formula	symmetry	system	theory	remark	result	measured
La1 Mn1 Si1	P4/nmm	on the lattice of LaMnGe	GGA-PBEsol	-	density of electronic states g(E) within roughly 0.2 eV on either side of the Fermi level 0.935 states/eV per atom; spin polarization near the Fermi level -66.72 %; largest atomic spin magnetic moment 1.747 μ_B	unstrained La1 Mn1 Si1 (P4/nmm): ordered moment = 3.27 μB (powder, for Mn, 1.4 K, neutron diffraction)
Ba5 Mg1	P-62m	-	MACE-MPA-0 (machine-learned potential)	-	cell volume per atom 55.7 Å^3/atom	-
CsNbO3	R3m	-	MS-PBEl	-	cell volume per atom 16.3 Å^3/atom	CsNbO3 (P21/c): volume = 18.67 Å³/atom (diffraction)
Al1 Ta2	P63/mmc	-	r²SCAN	-	density of electronic states g(E) within roughly 0.2 eV on either side of the Fermi level 0.591 states/eV per atom	-
Mg2SnO4	Pbam	-	r²SCAN	-	static dielectric constant 10.2	Mg2SnO4 (alloy, Fd-3m): static permittivity = 7.6 (microwave cavity)
ordered Mg1.5Cd1.5Zn2Sn	I4/mmm	-	BLYP	-	computed energy gap 0.00 eV	-
ordered Hf0.5Ti0.5SiS4	I-4m2	-	PET-OMat-S (machine-learned potential)	-	formation energy per atom -0.87 eV per atom	-
Bi1 O12 Y6	R-3	-4.5% biaxial strain in the (11-20) plane, other dimensions held	GGA-PBEsol	without LO-TO splitting	highest optical phonon frequency at Γ 707 cm⁻¹	-
NbPt	Pmma	-	LDA (VWN)	-	density of electronic states g(E) within roughly 0.2 eV on either side of the Fermi level 0.860 states/eV per atom; mean carrier speed at the Fermi energy 4.046 10⁵ m/s	-
Ag3 Au1 Ca4 P4	Imm2	-	GGA-PBEsol	-	cell volume per atom 20.2 Å^3/atom	-
In1 Nb1 Zr1	I4mm	-	r²SCAN	-	cell volume per atom 20.8 Å^3/atom	-
Be1 Cd1 Te4 Zn2	P-42m	-	HISS	-	computed smallest direct gap 2.616 eV	-
ordered Sn0.125Ge0.25Si0.625	Pmm2	-3.6% biaxial strain in the (100) plane	DFT-LDA	without LO-TO splitting	highest optical phonon frequency at Γ 500 cm⁻¹	-
Ag1 Fe1 O6 Sr2	R-3	-	HSE	-	formation energy per atom -1.42 eV per atom	-
ordered Sr0.25Ba0.75S	Cmmm	-	M06	-	computed smallest direct gap 3.915 eV	-
Pd10 Ta1 Zr1	C2/m	-	HSE	-	density of electronic states g(E) within roughly 0.4 eV on either side of the Fermi level 0.301 states/eV per atom	-
ZnSiO3	Amm2	-	HSE	-	computed smallest direct gap 4.862 eV	-
Bi2Te2Se	Immm	-	MACE-MPA-0 (machine-learned potential)	-	cell volume per atom 35.4 Å^3/atom	-
nickel germanate	Fd-3m	-	vdW-DF2	-	magnetization M 0.57 μB/atom	-
Mg1 Ru1 Zn1	Imma	-	rSCAN	doubtful: it includes the strain energy of another functional's geometry	formation energy per atom -0.13 eV per atom	-
hexagonal cadmium selenide	-	-0.5% biaxial strain in the (0001) plane	GGA-PBEsol	-	cell volume per atom 27.9 Å^3/atom	unstrained CdSe (P63mc): volume = 28.05 Å³/atom (diffraction)
tungstic oxide	P-421m	-1.5% biaxial strain in the (001) plane	MACE-MPA-0 (machine-learned potential)	without LO-TO splitting	highest optical phonon frequency at Γ 1023 cm⁻¹	-
Cd1 Pd1	Pmma	on the lattice of PdAg	GGA-PBEsol	-	λ 0.131; average distance an electron travels between collisions at room temperature 38.37 nm	-
Cu3Au-type NbIr3	-	+3% uniaxial strain along [111], other dimensions held	PET-OMAD-S (machine-learned potential)	-	strain energy Es 24.07 meV per atom; σ (uniaxial, tension positive) 16.93 GPa	-